{"formula": "ScInS2", "sg": "P63/mmc", "case": "-1.5% biaxial strain in the (0001) plane", "xc": "PBEsol+D3(BJ)-ATM", "remark": "doubtful: the gap is so narrow that the bands may be crossed or inverted", "computed smallest direct gap [eV]": 1.233}
{"formula": "Mg2Cd2HgSeTe4", "sg": "Cm", "xc": "r2SCAN+D3(BJ)", "remark": "doubtful: it includes the strain energy of another functional's geometry", "energy of formation [eV/atom]": -0.7}
{"formula": "LuTaN2O", "sg": "Pmc21", "xc": "r2SCAN meta-GGA", "energy of formation [eV/atom]": -2.1}
{"formula": "Al4SbAsBi2", "sg": "I-4", "xc": "WC", "mean electron mass [m_e]": 0.04}
{"formula": "KLiCu2Br4", "sg": "I222", "xc": "CHGNet 0.3.0 (machine-learned potential)", "lowest optical phonon at the zone centre (negative if imaginary) [cm⁻¹]": -30.45}
{"formula": "K2PbCl6 (potassium hexachloroplumbate)", "sg": "P-3m1", "xc": "r2SCAN meta-GGA", "remark": "doubtful", "hole mass (harmonic mean over directions) [m_e]": 1.631}
{"formula": "Cs3BrCl2", "sg": "Cmcm", "xc": "r2SCAN meta-GGA", "hole mass (harmonic mean over directions) [m_e]": 2.371, "highest zone-centre vibration of the computed cell [cm⁻¹]": 126.2, "energy of mixing from CsCl and CsBr in the P63/mmc structure [meV/atom]": 3.282}
{"formula": "Sc2GeSe", "sg": "R-3m", "case": "on the lattice of Sc2GeS", "xc": "HSE06 hybrid DFT", "computed band gap [eV]": 0.0}
{"formula": "BaRhSi2", "sg": "R-3m", "xc": "GGA-PBEsol", "lowest optical phonon at the zone centre (negative if imaginary) [cm⁻¹]": 102.6, "resistivity from phonons at 300 K (in the basal plane) [μΩ cm]": 40.48, "resistivity from phonons at 300 K (along c) [μΩ cm]": 110.2, "electron-phonon coupling constant λ": 0.803, "electrons' mean free path at 300 K [nm]": 2.660}
{"formula": "CsRbPb2F6", "sg": "Pm", "xc": "G0W0+BSE", "binding energy of the lowest direct exciton [eV]": 1.353, "energy of the lowest bright exciton [eV]": 5.251, "refractive index at 589 nm with excitons": 1.613}
{"formula": "Zr2Co", "sg": "I4/mcm", "xc": "HISS", "density of states within about 0.2 eV of the Fermi level [states/eV per atom]": 0.711}
{"formula": "TiMn3Au8", "sg": "Immm", "xc": "r2SCAN meta-GGA", "mean distance from Ti to its 10 nearest neighbours [Å]": 2.809}
{"formula": "hexagonal gadolinium oxysulfide", "xc": "PBEsol+SOC", "net moment [μB/atom]": 2.8}
{"formula": "hexagonal magnesium diboride", "case": "-3% uniaxial strain along [11-20]", "xc": "HSE06 hybrid DFT", "remark": "doubtful", "energy relative to the unstrained cell [meV/atom]": 10.32}
{"formula": "ZnP2 (zinc diphosphide)", "sg": "I4122", "observed": "ZnP2 (P41212): thermal conductivity = 14 W/(m K) (single crystal, 300 K)", "xc": "PET-MAD-S 1.6 (machine-learned potential)", "lowest optical phonon at the zone centre (negative if imaginary) [cm⁻¹]": 91.52, "mean lattice thermal conductivity at 300 K [W/(m K)]": 6.928, "lattice thermal conductivity across the c axis at 300 K [W/(m K)]": 5.878, "lattice thermal conductivity along the c axis at 300 K [W/(m K)]": 9.027, "mean lattice thermal conductivity at 300 K with a single isotope of each element [W/(m K)]": 7.081}
{"formula": "Hf4Zr2TiCrN4", "sg": "Imm2", "xc": "PET-OMat-S (machine-learned potential)", "bulk modulus [GPa]": 186}